Calculated properties

We ran PBEsol on gallium nitride (Ga2N) (space group I4_1/amd) and found that its volume is 13 Å³ per atom.
We ran SOGGA on CaZn2Ga2 (space group Fmmm) and found that its volume is 18 Å³ per atom.
We ran PET-OMAD-S+D3(BJ) (machine-learned potential) on ordered KCuSe0.25S0.75 (space group Imm2) (+2.4% biaxial strain in the (010) plane) and found that its volume is 21 Å³ per atom.
We ran r²SCAN on niobium vanadium oxide (NbVO5) (space group Ama2) (+1.2% biaxial strain in the (001) plane) and found that its volume is 20 Å³ per atom.
We ran PET-OMAD-S (machine-learned potential) on lithium thallium iodide (Li2TlI3) (space group P-4m2) (at 4 GPa) and found that its volume is 28 Å³ per atom.
We ran MACE-MPA-0+D3(BJ) (machine-learned potential) on Sb2Te3 (space group C2/m) and found that its volume is 32 Å³ per atom. In experiments on Sb2Te3 (R-3m), the volume is 31.24 Å³/atom (diffraction).
When calcium nitride (Ca3N2) (space group P-3m1) (+1.2% biaxial strain in the (10-10) plane) is calculated with r2SCAN+D3(BJ)-ATM, the volume is 17 Å³ per atom.
We ran PET-MAD-S 1.6 (machine-learned potential) on rubidium potassium thallium iodide (Rb2KTlI4) (space group P2/m) and found that its volume is 47 Å³ per atom.
When SrCu2SiS3Se (space group P1) (+0.8% biaxial strain in the (001) plane) is calculated with PET-OMat-S (machine-learned potential), the volume is 22 Å³ per atom.
When Mg3PCl3 (space group Pm) is calculated with HSE06, the volume is 28 Å³ per atom.
We ran r2SCAN+D3(BJ)-ATM on ordered GaAs0.8Sb0.2 (space group Imm2) and found that its volume is 24 Å³ per atom.
When ordered Hg0.2Zn0.8Se0.4Te0.6 (space group R3m) (+2.4% uniaxial strain along [11-20]) is calculated with PBEsol, the volume is 27 Å³ per atom.
When FeRu2In (space group R-3m) is calculated with MACE-MPA-0 (machine-learned potential), the volume is 15 Å³ per atom.
When ordered Sn0.5Ge1.5C (space group Cm) (at 4 GPa) is calculated with r²SCAN, the volume is 16 Å³ per atom.
When gold bismuth tungsten oxide (AuBiW2O8) (space group P-1) is calculated with PET-MAD-S 1.6+D3(BJ) (machine-learned potential), the volume is 14 Å³ per atom.
We ran HSE06 on MgPdAu6 (space group I4/mmm) and found that its volume is 17 Å³ per atom.
We ran PBEsol on HfCo2In (space group Fm-3m) and found that its volume is 15 Å³ per atom.
We ran r²SCAN on Rb2SeBr4 (space group I4/mmm) (-1% biaxial strain in the (110) plane) and found that its volume is 38 Å³ per atom.
When 3R-NbSe2 (space group R3m) is calculated with vdW-DF3-opt2, the volume is 22 Å³ per atom. When it is measured, the volume is 21.62 Å³/atom (diffraction).
When yttrium scandium nitride (YScN2) (space group Pmmn) (+0.75% biaxial strain in the (001) plane) is calculated with PET-OMat-S+D3(BJ) (machine-learned potential), the volume is 13 Å³ per atom.
When lead mercury tin selenide (Pb2HgSn3Se6) (space group C2/m) (-2% uniaxial strain along [010]) is calculated with PBEsol, the volume is 26 Å³ per atom.
We ran vdW-DF2 on lithium antimonide (Li3Sb) (space group Pm-3n) and found that its volume is 19 Å³ per atom. Measurements on Li3Sb (Fm-3m) find a volume of 17.75 Å³/atom (diffraction).
When RbIrF6 (space group R-3m) is calculated with HSEsol, the volume is 17 Å³ per atom.
When Lu2C3N6 (space group R32) is calculated with PET-MAD-S 1.6 (machine-learned potential), the volume is 15 Å³ per atom. When it is measured, the volume is 15.16 Å³/atom (293 K, diffraction).